Q: What does MACE-MPA-0 (machine-learned potential) give for CoIr2PdY2 in #12 (remark: not the ground state)?
A: The bulk modulus B0 is 135 GPa.

Q: What does PBEsol give for LaY4 in #166?
A: The bulk modulus B0 is 39 GPa.

Q: What does PET-OMat-S (machine-learned potential) give for PrScSb in I4/mmm?
A: The bulk modulus B0 is 63 GPa.

Q: What does MACE-MPA-0 (machine-learned potential) give for AlInTi2 in #123?
A: The bulk modulus B0 is 110 GPa.

Task: estimate the PET-OMAD-S (machine-learned potential) result for As3Bi4Ga7 in #160.
Answer: bulk modulus B0 47 GPa

Q: What does PBEsol give for AsCaCu2Sb in #156?
A: The bulk modulus B0 is 65 GPa.

Q: What does vdW-DF2 give for B2 PuSe?
A: The bulk modulus B0 is 57 GPa.
Measurements on PuSe (Fm-3m) find a bulk modulus of 98 GPa (high-pressure experiment).

Task: estimate the PBEsol result for Cu2Na4PSb in #38.
Answer: bulk modulus B0 31 GPa

Task: estimate the PET-MAD-S 1.6 (machine-learned potential) result for Cu3Nb4 in #191.
Answer: bulk modulus B0 170 GPa

Q: What does PBEsol give for Rh3Cu2 in R-3m?
A: The bulk modulus B0 is 235 GPa.

Q: What does r²SCAN give for SnGe in F-43m?
A: The bulk modulus B0 is 55 GPa.

Task: estimate the MACE-MPA-0 (machine-learned potential) result for RuV10 in #12.
Answer: bulk modulus B0 208 GPa

Q: What does r²SCAN give for HgMg3S3Te in #160 (using the HgCd3S3Te cell parameters)?
A: The bulk modulus B0 is 37 GPa.

Task: estimate the MACE-MPA-0 (machine-learned potential) result for CdPb4Te5 in #139.
Answer: bulk modulus B0 38 GPa

Q: What does PET-OMAD-S (machine-learned potential) give for SrCaN4 in C2?
A: The bulk modulus B0 is 67 GPa.

Q: What does MACE-MPA-0 (machine-learned potential) give for Hg2P2Yb in #164?
A: The bulk modulus B0 is 65 GPa.